When Al2Se3 (wurtzite, P63mc) is measured, the band gap is 3.1 eV (298 K). We ran PBE on Al2Se3 (space group No. 169) and found that its computed bandgap is 2.28 eV. When PbZnS2 (space group No. 187) is calculated with HSE06, the computed bandgap is 1.67 eV. In experiments on unstrained PrNi2B2C (I4/mmm), the band gap is 0 eV (metallic, no gap). We ran PBEsol on PrNi2B2C (space group No. 139) (-1.2% biaxial strain in the (110) plane) and found that its computed bandgap is 0.00 eV. When TaW (space group No. 65) (+1% uniaxial strain along [010]) is calculated with PBE, the computed bandgap is 0.00 eV. When PbHgS2 (space group No. 160) (at 1.5 GPa) is calculated with HSE06@PBE, the computed bandgap is 0.91 eV. When LiBiCl4 (space group No. 12) is calculated with HSE06@PBE, the computed bandgap is 3.74 eV. We ran GW (G₀W₀@LDA) on HfSSe (space group No. 10) (-0.5% uniaxial strain along [001]) and found that its computed bandgap is 0.89 eV. When ordered PbGe0.5Sn0.5 (space group No. 156) is calculated with r2SCAN, the computed bandgap is 0.00 eV.